Calculated properties

Al1 In2 N4 Y1 (I4/mmm, tetragonal); PBE; K0 166 GPa
ordered Mg0.125Zn0.875O (Cm, monoclinic), +3% uniaxial deformation along [100], cell otherwise fixed; PBE+D3(BJ); calculated minimum direct energy gap 1.116 eV
Br1 I2 Na3 (P-3m1, trigonal), (0001)-plane biaxial strain: +3%; GW (G0W0 from PBE); calculated energy band gap 5.36 eV
ordered GaSb0.75As0.25 (Cm, monoclinic), (001)-plane biaxial strain: +1%; MACE-MPA-0 (machine-learned potential); strain energy 1.601 meV atom⁻¹; mean in-plane stress (negative in compression) 0.895 GPa
Ga2 Nb3 Ti3 (Pmm2, orthorhombic); PBEsol; mean density of states in a window of roughly ±0.2 eV centred on EF 1.321 states/eV per atom
Al1 As2 Bi2 Ga3 (Cm, monoclinic); PBE+D4; cell volume per atom 27.3 Å^3/atom
Cd6Se5Te (Cm); bond-order (force field); cell volume per atom 28.5 Å^3/atom
ordered W0.5Mo0.5N (P-3m1, trigonal), (0001)-plane biaxial strain: +1%; PBE; cell volume per atom 10.3 Å^3/atom
CsCoZn3F9 (P-6c2); PBE+U; cell volume per atom 19.5 Å^3/atom
Ga1 In1 Se1 Te1 (Ima2, orthorhombic), uniaxial [100] strain of +2%; PBEsol; cell volume per atom 26.8 Å^3/atom
wurtzite MgO (P63mc), +1.5% biaxial strain in the (11-20) plane; PBEsol; strain energy 2.474 meV atom⁻¹; mean in-plane stress (negative in compression) 2.373 GPa
S8 Sn2 Ti1 Zr1, sheet, biaxial strain ε∥ = -1.5%; PBE; strain energy 5.305 meV atom⁻¹; avg. in-plane σ2D (tension > 0) -1.326 N/m
B1 La1 Pt3 (P6/mmm, hexagonal), +1.6% biaxial strain in (0001), no Poisson relaxation; MACE-MPA-0 (machine-learned potential); strain energy 9.782 meV atom⁻¹; mean in-plane stress (negative in compression) 5.394 GPa
Co3 Pt2 Re3 (Amm2, orthorhombic); PBEsol; net magnetization 0.55 Bohr magnetons per atom
Ba1 Ca1 O6 Sn1 Ti1 (I-4, tetragonal), in the SrCaTiSnO6 lattice; PBE; ⟨dNN⟩ 2.099 Å; mean distance between the barium site and the 12 closest atoms 2.832 Å
Cd1 Hg1 S1 Te1 (P3m1, trigonal), (0001)-plane biaxial strain: -1%; Stillinger-Weber (force field); frequency of the lowest Γ-point optical mode (negative values denote imaginary frequencies) 55.84 cm⁻¹
O4 Si1 Ti1 (P-42_1m, tetragonal); rigid-ion Morse (force field); K0 259 GPa
ordered Si0.5Sn0.5 (Pm-3m, cubic); LDA (remark: doubtful: it includes the strain energy of another functional's geometry); total energy with respect to the P2/c structure 171.4 meV atom⁻¹
Na1 Sb1 (P6_3/mmc, hexagonal), NiAs-type input structure; PBEsol; cell volume per atom 27.8 Å^3/atom; vs measured: Na1 Sb1 (P21/c): volume 29.80 Å³/atom (diffraction)
Se4 Sn1 Ti1, sheet, biaxial strain ε∥ = +0.8%; PBE (remark: doubtful); mean density of states in a window of roughly ±0.2 eV centred on EF 0.235 states/eV per atom
Fe1 Ga6 Gd4 Ge6 (Im-3m, cubic); PBE+U; max. atomic spin moment ms 6.910 μ_B
Al4 Pt2 W3 (C222, orthorhombic); PBEsol; cell volume per atom 15.1 Å^3/atom
Pb1 Te2 Zn1 (P3m1, trigonal); PBE; cell volume per atom 37.6 Å^3/atom
Ba1 Cs1 Sb4 (Pm, monoclinic), (100)-plane biaxial strain: -1%; PBE; unit cell dimension a 5.530 Å; cell length b 4.273 Å; unit-cell edge length c 10.49 Å; crystal density 5.157 g cm⁻³; ⟨dNN⟩ 3.161 Å; minimum first-shell distance around Ba 3.502 Å